Simulation summary

| Compound | Space group | System | Theory | Remark | Result | experimental value |
|---|---|---|---|---|---|---|
| Ag2Bi2O3 | P21/c | - | r2SCAN+rVV10 | - | formation energy -0.88 eV/atom | - |
| Sr4BiO7 | P21 | - | r2SCAN | - | bulk modulus K 87 GPa | - |
| Ti2BC | Pmma | - | r2SCAN | - | net magnetic moment μ 0.00 μB/atom | - |
| B-Ta2O5 | C2/c | - | HSE06 | - | calculated smallest valence-to-conduction band separation at the same k-point 4.99 eV | Ta2O5 (Amm2): band gap 4.0 eV (powder, diffuse reflectance) |
| W2Be2C3 | R-3m | - | r2SCAN | - | net magnetic moment μ 0.00 μB/atom | - |
| MgNi3Mn2O8 | Imm2 | - | r2SCAN+U | - | formation energy -1.76 eV/atom | - |
| Sc(AsF6)F2 | P42/m | - | r2SCAN+rVV10 | - | formation energy -3.05 eV/atom | - |
| B3AsP2 | Imm2 | - | r2SCAN+rVV10 | - | density 3.83 g cm⁻³; decomposition energy (negative if stable) 10 meV/atom; cohesive energy Ec 5.21 eV/atom | - |
| ordered In0.5Al0.5Bi | P3 | - | r2SCAN+rVV10 | - | net magnetic moment μ 0.00 μB/atom | - |
| iridium monoboride | P-6m2 | - | r2SCAN | - | formation energy -0.21 eV/atom | - |
| W3O5 | P-3m1 | - | r2SCAN | - | net magnetic moment μ 0.00 μB/atom | - |
| Mo5B3 | I4/mcm | - | r2SCAN+DMFT at 600 K with a fixed double counting, paramagnetic | - | gap in the paramagnetic DMFT spectral function 0.0 eV; DMFT mass enhancement 1/Z 1.10; Sommerfeld parameter γ per f.u. in dynamical mean-field theory (DMFT) 9.0 mJ/(mol K²); largest DMFT instantaneous local moment m_inst along the spin quantisation axis 1.72 μ_B; DMFT long-time local moment along one axis in the paramagnetic state, maximum over sites 0.10 μ_B | - |
| Fe2Ru3Ga | P4/mmm | double counting: fixed, kelvin: 600 | r2SCAN+DMFT at 600 K with a fixed double counting | - | minimum of the magnetic-ion character at the VBM and at the CBM (DMFT, 0 if gapless or if the gap is set by a wide band) 0.00 % | - |
| KSrFe3O6 | C2221 | - | r2SCAN | - | density 3.48 g cm⁻³; cohesive energy Ec 4.96 eV/atom | - |
| Ti2Mn4SnGe | P4/mmm | - | PBEsol | - | G-modulus 92 GPa; Young's modulus E 239 GPa | - |
| Ca2CoO4 | Fddd | - | r2SCAN | - | G-modulus 35 GPa; Young's modulus E 95 GPa | - |
| Mo2Mn3Si(10-10) surface | P63/mmc | - | r2SCAN+rVV10 | - | work function Φ 4.57 eV | - |
| Er2LuC2 | P21/m | - | r2SCAN | - | density 9.26 g cm⁻³; decomposition energy (negative if stable) 11 meV/atom; DOS at the Fermi level 0.06 per eV per atom | - |
| CrTi2O6 | I41md | - | r2SCAN+U | the magnetic order is undecided | net magnetic moment μ 0.22 μB/atom | - |
| YGeO3 | C2/m | - | r2SCAN | - | density 4.78 g cm⁻³; decomposition energy (negative if stable) 45 meV/atom; cohesive energy Ec 6.10 eV/atom | - |
| Ag4MnO3S | P-1 | - | r2SCAN+rVV10 | the magnetic order is undecided | maximum local magnetic moment 4.20 μ_B; saturation magnetisation μ_0M_s 0.02 T; unsigned degree of spin polarisation at EF 14 %; magnetic energy difference ΔE = E_other − EFM (lowest-energy other order) -9 meV per magnetic atom | - |
| PbZr2O2 | I4/mmm | - | PBEsol | - | cell volume per atom 15.9 Å^3/atom | - |
| ScTi4Co3Pd12 | R3m | - | r2SCAN | - | Young's modulus E 214 GPa | - |
| Sc2VTe5 | C2/m | - | r2SCAN+rVV10 | the magnetic order is undecided | maximum local magnetic moment 2.26 μ_B; saturation magnetisation μ_0M_s 0.11 T; unsigned degree of spin polarisation at EF 88 %; magnetic energy difference ΔE = E_other − EFM (lowest-energy other order) 0.0 meV per magnetic atom | - |